Simulation summary

With DFT (PBEsol), we obtain for TiTaO₄ (space group P4̄m2) (at a pressure of 4 GPa) a cell parameter a of 3.443 Å, a c of 4.990 Å, a density ρ of 8.219 g cm⁻³, an average nearest-neighbor distance ⟨dNN⟩ of 1.975 Å, a shortest Ti–neighbor distance in the first coordination shell of 1.984 Å and a largest Ti–ligand distance in the first coordination shell of 1.984 Å.
Calculations on Ga₂AlAs₂Sb (space group P3m1) (uniaxial strain ε = +1% along [112̄0]) with r2SCAN meta-GGA yield a cell parameter a of 4.123 Å, a c of 10.10 Å, a density ρ of 4.861 g cm⁻³, an average nearest-neighbor distance ⟨dNN⟩ of 2.486 Å, a shortest Ga–neighbor distance in the first coordination shell of 2.448 Å and a largest Ga–ligand distance in the first coordination shell of 2.584 Å.
Calculations on CoCuSi₄ (space group R3̄m) (under biaxial strain of +3% in the (0001) plane) with DFT (PBEsol) yield a cell parameter a of 3.969 Å, a c of 18.39 Å, a density ρ of 4.664 g cm⁻³, an average nearest-neighbor distance ⟨dNN⟩ of 2.332 Å, a shortest Si–neighbor distance in the first coordination shell of 2.270 Å and a largest Si–ligand distance in the first coordination shell of 2.811 Å.
Calculations on SnReSe₄ (space group P2/m) (at a pressure of 1 GPa) with rev-vdW-DF2 yield a cell parameter a of 5.580 Å, a unit-cell edge length b of 3.461 Å, a c of 6.986 Å, a density ρ of 7.664 g cm⁻³, an average nearest-neighbor distance ⟨dNN⟩ of 2.548 Å and a shortest Re–neighbor distance in the first coordination shell of 2.482 Å.
With DFT (PBEsol), we obtain for ordered In₀.₅Al₀.₅N (space group P3m1) (at a pressure of 10 GPa) a cell parameter a of 3.241 Å, a c of 5.369 Å, a density ρ of 5.774 g cm⁻³, an average nearest-neighbor distance ⟨dNN⟩ of 1.920 Å, a shortest In–neighbor distance in the first coordination shell of 2.063 Å and a largest In–ligand distance in the first coordination shell of 2.134 Å.
With DFT (PBE), we obtain for ZrMoN2 (space group R-3m) (+0.75% biaxial strain in the (10-10) plane) a cell parameter a of 3.185 Å, a c of 15.15 Å, a density ρ of 7.995 g cm⁻³, an average nearest-neighbor distance ⟨dNN⟩ of 2.227 Å, a shortest Zr–neighbor distance in the first coordination shell of 2.236 Å and a largest Zr–ligand distance in the first coordination shell of 2.246 Å.
Calculations on LaV₂GeSi (space group Imma) with DFT (PBE) yield a cell parameter a of 4.239 Å, a unit-cell edge length b of 4.347 Å and a c of 20.85 Å.
Calculations on Ruddlesden-Popper Ba2PbO4 (space group I4/mmm) with DFT (PBEsol) yield a cell parameter a of 4.323 Å, a c of 13.26 Å, a density ρ of 7.317 g cm⁻³ and an average nearest-neighbor distance ⟨dNN⟩ of 2.275 Å. Measurements on it find a = 4.296, c = 13.229 Å (diffraction) and a density of 7.34 g/cm³ (tetragonal).
With DFT (PBEsol), we obtain for LuGaO3 (space group P63/mmc) (+0.5% biaxial strain in the (0001) plane) a cell parameter a of 3.435 Å, a c of 11.50 Å, a density ρ of 8.275 g cm⁻³, an average nearest-neighbor distance ⟨dNN⟩ of 1.979 Å, a shortest O–neighbor distance in the first coordination shell of 1.901 Å and a largest O–ligand distance in the first coordination shell of 1.983 Å. Experimentally, unstrained LuGaO3 (phase not stated) has a density of 8.8 g/cm³.
With DFT (PBE), we obtain for KScRu₂O₆ (space group Amm2) a cell parameter a of 7.668 Å, a unit-cell edge length b of 5.537 Å, a c of 5.752 Å, a density ρ of 5.197 g cm⁻³ and an average nearest-neighbor distance ⟨dNN⟩ of 2.038 Å.
With PBE+U, we obtain for RbDyCoO₃ (space group C2/m) a cell parameter a of 12.81 Å, a unit-cell edge length b of 3.911 Å, a c of 7.740 Å and a conventional unit cell angle β of 103.9 °.
With DFT (PBE), we obtain for ordered In₀.₅Ga₀.₅Te (space group I222) (under biaxial strain of -1% in the (100) plane) a cell parameter a of 7.014 Å, a unit-cell edge length b of 8.288 Å, a c of 8.374 Å, a density ρ of 6.000 g cm⁻³, an average nearest-neighbor distance ⟨dNN⟩ of 2.903 Å and a shortest In–neighbor distance in the first coordination shell of 2.842 Å.
With DFT (PBEsol), we obtain for TbYAl4 (space group P6/mmm) (+1.2% biaxial strain in the (11-20) plane) a cell parameter a of 4.556 Å, a c of 7.005 Å, a density ρ of 4.734 g cm⁻³, an average nearest-neighbor distance ⟨dNN⟩ of 2.787 Å, a shortest Tb–neighbor distance in the first coordination shell of 3.133 Å and a largest Tb–ligand distance in the first coordination shell of 3.502 Å.
With PBE+D3(BJ), we obtain for ordered In₀.₂₅Ga₀.₇₅Te (space group P3m1) (uniaxial strain ε = +1.5% along [11̄00]) a cell parameter a of 4.182 Å, a c of 33.38 Å, a density ρ of 5.533 g cm⁻³, an average nearest-neighbor distance ⟨dNN⟩ of 2.631 Å, a shortest Ga–neighbor distance in the first coordination shell of 2.445 Å and a largest Ga–ligand distance in the first coordination shell of 2.719 Å.
With DFT (PBE), we obtain for ordered Cd₀.₅Hg₀.₅Te (space group P3m1) (P3m1 ordering, 50% unlike pairs) a cell parameter a of 4.692 Å, a c of 30.75 Å, a density ρ of 6.438 g cm⁻³ and an average nearest-neighbor distance ⟨dNN⟩ of 2.874 Å.
With DFT (PBEsol), we obtain for Ba2ZrPbO6 (space group I4/m) (-0.8% biaxial strain in the (001) plane) a cell parameter a of 5.896 Å, a c of 8.549 Å, a density ρ of 7.478 g cm⁻³, an average nearest-neighbor distance ⟨dNN⟩ of 2.221 Å, a shortest O–neighbor distance in the first coordination shell of 2.071 Å and a largest O–ligand distance in the first coordination shell of 2.187 Å.
Calculations on Mg3Ni2Ga (space group Fd-3m) with DFT (PBE) yield a cell parameter a of 11.49 Å. Measurements on it find a = 11.489 Å (293 K, diffraction).
With rev-vdW-DF2, we obtain for ordered W₀.₅Mo₀.₅Se₀.₇₅Te₁.₂₅ (space group P3m1) (under biaxial strain of -1.6% in the (0001) plane) a cell parameter a of 3.392 Å, a c of 27.58 Å, a density ρ of 8.668 g cm⁻³, an average nearest-neighbor distance ⟨dNN⟩ of 2.649 Å, a shortest W–neighbor distance in the first coordination shell of 2.716 Å and a largest W–ligand distance in the first coordination shell of 2.717 Å.
With rev-vdW-DF2, we obtain for GaAlBN₃ (space group Cm) a cell parameter a of 14.52 Å, a unit-cell edge length b of 2.885 Å, a c of 8.209 Å, a density ρ of 3.315 g cm⁻³, an average nearest-neighbor distance ⟨dNN⟩ of 1.632 Å and a conventional unit cell angle β of 119.4 °.
Calculations on InGaAl2O6 (space group R3) (-3.6% biaxial strain in the (0001) plane) with DFT (PBEsol) yield a cell parameter a of 4.839 Å, a c of 13.69 Å, a density ρ of 6.002 g cm⁻³, an average nearest-neighbor distance ⟨dNN⟩ of 1.875 Å, a shortest Al–neighbor distance in the first coordination shell of 1.839 Å and a largest Al–ligand distance in the first coordination shell of 1.963 Å.
Calculations on Sn₃PtSe₈ (space group P3̄m1) (under biaxial strain of -0.8% in the (0001) plane) with r²SCAN+rVV10 yield a cell parameter a of 3.771 Å, a c of 24.30 Å, a density ρ of 6.565 g cm⁻³, an average nearest-neighbor distance ⟨dNN⟩ of 2.657 Å, a shortest Sn–neighbor distance in the first coordination shell of 2.700 Å and a largest Sn–ligand distance in the first coordination shell of 2.701 Å.
Calculations on GeSiO4 (space group P21) (-0.8% uniaxial strain along [001]) with DFT (PBEsol) yield a cell parameter a of 4.996 Å, a unit-cell edge length b of 5.039 Å, a c of 6.976 Å, a density ρ of 3.115 g cm⁻³, a shortest Si–neighbor distance in the first coordination shell of 1.619 Å and a largest Si–ligand distance in the first coordination shell of 1.632 Å.
With DFT (PBE), we obtain for PdPt₂Te₃ (space group Cmc2₁) (under biaxial strain of +2% in the (001) plane) a cell parameter a of 4.342 Å, a unit-cell edge length b of 22.68 Å, a c of 5.584 Å, a density ρ of 10.62 g cm⁻³, an average nearest-neighbor distance ⟨dNN⟩ of 2.807 Å and a shortest Pd–neighbor distance in the first coordination shell of 2.789 Å.
With DFT (PBEsol), we obtain for Fe2PdMn (space group P3m1) (+2% biaxial strain in the (0001) plane) (remark: not the ground state; doubtful) a cell parameter a of 2.612 Å, a c of 8.053 Å, a density ρ of 9.531 g cm⁻³, an average nearest-neighbor distance ⟨dNN⟩ of 2.440 Å, a shortest Mn–neighbor distance in the first coordination shell of 2.346 Å and a largest Mn–ligand distance in the first coordination shell of 2.623 Å.
With r2SCAN meta-GGA, we obtain for A15 Nb3Ge (space group Pm-3n) a cell parameter a of 5.145 Å, a density ρ of 8.569 g cm⁻³ and an average nearest-neighbor distance ⟨dNN⟩ of 2.648 Å. Measurements on it find a = 5.168 Å (cubic, X-ray diffraction) and a density of 8.47 g/cm³ (β-W type, X-ray density).
With DFT (PBEsol), we obtain for Ti₃Al₅ (space group Pmmm) a cell parameter a of 3.882 Å, a unit-cell edge length b of 3.998 Å, a c of 8.054 Å, a density ρ of 3.700 g cm⁻³, an average nearest-neighbor distance ⟨dNN⟩ of 2.741 Å and a shortest Al–neighbor distance in the first coordination shell of 2.713 Å.
Calculations on a 2D slab of molybdic anhydride (MoO₃) with DFT (PBEsol) yield a cell parameter a of 3.664 Å, a unit-cell edge length b of 3.876 Å, an average nearest-neighbor distance ⟨dNN⟩ of 1.751 Å and a vertical distance between the top and bottom atoms of 6.229 Å.
Calculations on strontium zirconium trioxide (SrZrO₃) (space group Cmcm) with DFT (PBEsol) yield a cell parameter a of 8.140 Å, a unit-cell edge length b of 8.238 Å, a c of 8.204 Å, a density ρ of 5.477 g cm⁻³, an average nearest-neighbor distance ⟨dNN⟩ of 2.186 Å and a shortest Sr–neighbor distance in the first coordination shell of 2.489 Å. In experiments on SrZrO3 (perovskite, Pnma), the density is 5.458 g/cm³ (from unit-cell volume).
Calculations on ordered In₀.₅Al₀.₅P₀.₅As₀.₅ (space group Pmm2) (uniaxial strain ε = -1% along [100]) with DFT (PBEsol) yield a cell parameter a of 4.026 Å, a unit-cell edge length b of 4.094 Å, a c of 5.803 Å, a density ρ of 4.299 g cm⁻³, an average nearest-neighbor distance ⟨dNN⟩ of 2.447 Å and a shortest As–neighbor distance in the first coordination shell of 2.460 Å.
With DFT (PBE), we obtain for ordered Ge₀.₇₅Si₀.₂₅ (space group P3̄m1) a cell parameter a of 4.011 Å, a c of 13.17 Å, a density ρ of 4.450 g cm⁻³ and an average nearest-neighbor distance ⟨dNN⟩ of 2.453 Å.
With DFT (PBEsol), we obtain for Ta₂O₄S (space group C2/m) a cell parameter a of 8.382 Å, a unit-cell edge length b of 7.327 Å, a c of 5.954 Å, a density ρ of 5.224 g cm⁻³, an average nearest-neighbor distance ⟨dNN⟩ of 1.964 Å and a conventional unit cell angle β of 127.2 °.
With PBE+D3(BJ), we obtain for WV₂ReS₈ (space group P6̄m2) a cell parameter a of 3.149 Å, a c of 23.25 Å, a density ρ of 6.056 g cm⁻³, an average nearest-neighbor distance ⟨dNN⟩ of 2.369 Å, a shortest W–neighbor distance in the first coordination shell of 2.406 Å and a largest W–ligand distance in the first coordination shell of 2.406 Å.